Computed values

When HgSe (F-43m) is measured, the volume is 28.07 Å³/atom (diffraction). With DFT (PBEsol), we obtain for zinc-blende HgSe [F-43m] an atomic volume of 29 Å³ per atom.
Calculations on ordered Sc0.5Ga0.5N [R-3m, #166] (at p = 2.5 GPa) with GLLB-SC yield a calculated band-gap energy of 3.1 eV.
Calculations on Mg3TaRh4 [R-3m, #166] with PET-MAD-S 1.6 (machine-learned potential) yield a bulk elastic modulus of 142 GPa.
With DFT (PBEsol), we obtain for LiLuAg [P-62m, #189] a near-Fermi-level density of states (DOS, window half-width ≈ 0.4 eV) of 0.754 states/eV per atom, a Voigt–Reuss–Hill shear modulus of 14.80 GPa, an E_VRH of 40.83 GPa, an elastic stiffness c11 of 73.07 GPa, an elastic stiffness c12 of 40.83 GPa and an elastic stiffness c13 of 52.87 GPa.
With HSEsol, we obtain for Al2PtPd [P4/mmm, #123] (keeping the Mg2PtPd lattice) a near-Fermi-level density of states (DOS, window half-width ≈ 0.2 eV) of 0.304 states/eV per atom and an average Fermi velocity of 10.12 10⁵ m/s.
With r2SCAN+rVV10, we obtain for ordered AlP0.5Sb0.5 [R3m, #160] ((10-10) biaxial strain, ε = -1.5%) an E_strained − E_unstrained of 5.094 meV/atom and an average in-plane normal stress (+ tensile, − compressive) of -2.238 GPa.
With DFT (PBEsol), we obtain for WPt2 [Immm, #71] ((001) biaxial strain, ε = +1%) a near-Fermi-level density of states (DOS, window half-width ≈ 0.2 eV) of 0.557 states/eV per atom, an average Fermi velocity of 5.600 10⁵ m/s, an E_strained − E_unstrained of 5.839 meV/atom and an average in-plane normal stress (+ tensile, − compressive) of 6.142 GPa.
With HSE06 hybrid DFT, we obtain for RuCu2 [Cmcm] a near-Fermi-level density of states (DOS, window half-width ≈ 0.4 eV) of 0.556 states/eV per atom.